Simulation summary

Ti7Si3 (Fmmm) by PET-OMat, harmonic, on a structure that the potential relaxed and DFT didn't → lowest optical phonon at Γ (negative if imaginary) by a learned potential -21 cm⁻¹, highest phonon at Γ without the LO shift by a learned potential 449 cm⁻¹, lowest phonon among the waves that double the cell (negative if imaginary) by a learned potential -21 cm⁻¹, most imaginary phonon (negative, or 0 if there is none) by a learned potential -21 cm⁻¹, top of the phonon spectrum by a learned potential 449 cm⁻¹
CaAl2F8 (P21/m) by HSE06 → bulk modulus in HSE06 25 GPa, shear modulus in HSE06 38 GPa, Young's modulus in HSE06 76 GPa
Al2SeF4 (P21) by r2SCAN+rVV10 → volume 15.4 Å³/atom
HgGaTe2Cl (Cm) by r2SCAN+rVV10 → net magnetic moment 0.00 μB/atom
MnRh2S4 (Fd-3m) by r2SCAN+rVV10 → density 5.21 g/cm³, cohesive energy 4.69 eV/atom
Sr2C3 (C2/m) by r2SCAN+rVV10 → formation energy -0.19 eV/atom
BiCuInSe4 (R-3m) by r2SCAN+rVV10 → density 6.56 g/cm³, energy above competing phases 13 meV/atom, cohesive energy 3.33 eV/atom, states at Fermi level 0.19 per eV per atom
LaMoO4 (P4/nmm) by r2SCAN+U → volume 14.7 Å³/atom
BaLuAgTe3 (P21/m) by r2SCAN+rVV10 → formation energy -1.42 eV/atom
Sr4CoFeN4 (P4/mmm) by r2SCAN → formation energy -0.65 eV/atom
AgFeO(SeO3) (Pbca) by r2SCAN+U+rVV10 → volume 12.7 Å³/atom
MnFe2PtB2 (I41md), (110)-oriented surface by r2SCAN → surface energy 1.84 J/m2
GaCrGeS5 (P-1) by r2SCAN+rVV10 (remark: the magnetic order is undecided) → largest atomic moment 2.79 μB, magnetisation 0.20 T, lead of parallel spins over the best other order 0.0 meV per magnetic atom
Re3Si (R-3c) by PBEsol → bulk modulus 293 GPa
γ-CuI (F-43m) by r2SCAN → volume 27.2 Å³/atom; vs lab value: volume 27.74 Å³/atom (diffraction)
ZnRh2O5 (P63/mmc) by r2SCAN → formation energy -0.89 eV/atom